Simulation summary

compound & space group & system & functional & remark & result & observed \\
\hline
MgHfO3 (magnesium hafnium oxide) & #12 & - & MACE-MPA-0 (machine-learned potential) & without LO-TO splitting & highest zone-center phonon frequency 706 cm-1 & - \\
CoFe2O4 & Fd-3m & +1% biaxial strain in the (001) plane & LAK & doubtful & energy relative to the unstrained cell -180.4 meV/atom; mean in-plane stress, positive in tension 2.068 GPa & - \\
CsCrP2Se7 & #5 & - & PBE & - & hole mass (harmonic mean over directions) 3.534 m_e; largest spin moment on one atom 2.843 μB & - \\
ZnSnO3 & C2/m & +2% uniaxial strain along [010], other dimensions held & rigid-ion Morse (force field) & - & energy relative to the unstrained cell 4.362 meV/atom; uniaxial stress, positive in tension 5.650 GPa & - \\
CuFeSe2 & P3m1 & +0.75% biaxial strain in the (0001) plane & PBE & - & density of states within about 0.2 eV of the Fermi level 1.061 states/eV per atom; mean Fermi velocity 1.864 10⁵ m/s; spin polarisation near the Fermi level -37.76 %; largest spin moment on one atom 3.203 μB; energy relative to the unstrained cell 0.615 meV/atom; mean in-plane stress, positive in tension 0.565 GPa & - \\
GeSi2O6 & #5 & - & PBE+D3(BJ) & doubtful & hole mass (harmonic mean over directions) 3.330 m_e & - \\
1T-PdTe2 & - & cell parameters taken from NiTe2 & PBE & - & density of states within about 0.2 eV of the Fermi level 0.485 states/eV per atom & - \\
Fe3Ni intermetallic & #123 & - & PBEsol & - & density of states within about 0.2 eV of the Fermi level 1.150 states/eV per atom; mean Fermi velocity 2.363 10⁵ m/s; spin polarisation near the Fermi level -55.11 %; largest spin moment on one atom 2.582 μB & - \\
Li2BiAsCl12 & P-1 & - & PBE & - & mean electron effective mass 1.27 m_e & - \\
Ge2BiSb3Te8 & - & isolated sheet, strained +2.25% along both in-plane axes & revPBE & - & theoretical smallest direct gap 0.426 eV & - \\
face-centered cubic La & - & - & rSCAN & - & density of states within about 0.2 eV of the Fermi level 1.700 states/eV per atom; mean Fermi velocity 4.175 10⁵ m/s & - \\
LiZrNbAg intermetallic & #25 & biaxially strained by +2% in the (100) plane, cell otherwise fixed & PBE & - & mean distance to the nearest neighbour 2.718 Å; shortest distance from Li to its first shell of neighbours 2.653 Å; longest distance from Li to its first shell of neighbours 3.303 Å & - \\
Si4GeSn3 & #3 & +2.25% [001]/[010] shear strain & TPSS & - & density of states within about 0.2 eV of the Fermi level 0.032 states/eV per atom; energy relative to the unstrained cell 1.865 meV/atom; shear stress 1.030 GPa & - \\
GeSiO4 & Cmmm & - & MACE-MPA-0+D3(BJ) (machine-learned potential) & - & formation energy -2.4 eV/atom & - \\
SnHfSe4 (tin hafnium selenide) & #65 & - & revTPSS & - & density of states within about 0.2 eV of the Fermi level 0.174 states/eV per atom & - \\
Ga4Al2SbAs5 & #156 & - & PBE0 & - & theoretical band gap 1.2 eV & - \\
Ga5As3Sb2 & Cm & -2.25% biaxial strain in the (001) plane, other dimensions held & PET-OMAD-S (machine-learned potential) & - & energy relative to the unstrained cell 10.97 meV/atom; mean in-plane stress, positive in tension -3.325 GPa & - \\
PbZrO3 & Pm-3m & at 5 GPa & LDA & - & volume 14 Å³/atom & PbZrO3 (Pbam) at ambient pressure: volume = 14.27 Å³/atom (100 K, diffraction) \\
CoNi6Cu intermetallic & #123 & uniaxial ε_[001] = +1.6%, ε_⊥ = 0 & PBEsol & - & density of states within about 0.2 eV of the Fermi level 1.189 states/eV per atom; spin polarisation near the Fermi level -71.98 %; largest spin moment on one atom 1.845 μB; energy relative to the unstrained cell 2.053 meV/atom & - \\
SrMnSbF & #129 & -3% uniaxial strain parallel to [001] & PET-OMat-S (machine-learned potential) & doubtful: it relaxed to a cell whose proportions differ from the given one's by over 8% & volume 24 Å³/atom & - \\
HfTi2VSi4 (hafnium titanium vanadium silicide) & #25 & - & PBEsol & - & lattice constant a 3.572 Å; lattice constant b 7.380 Å; lattice constant c 4.521 Å; density 6.096 g/cm³; mean distance to the nearest neighbour 2.561 Å & - \\
In3Ga2AlP6 & Cm & +2.25% biaxial strain in the (001) plane & LDA & - & mean electron effective mass 0.10 m_e & - \\
Ti3VSi4 (titanium vanadium silicide) & #47 & biaxially strained by +3% in the (010) plane, cell otherwise fixed & PBE & - & mean distance to the nearest neighbour 2.651 Å; shortest distance from V to its first shell of neighbours 2.633 Å; longest distance from V to its first shell of neighbours 2.863 Å & - \\
Ba2RuSnO6 & P4/mmm & - & r²SCAN & doubtful & formation energy -2.2 eV/atom & - \\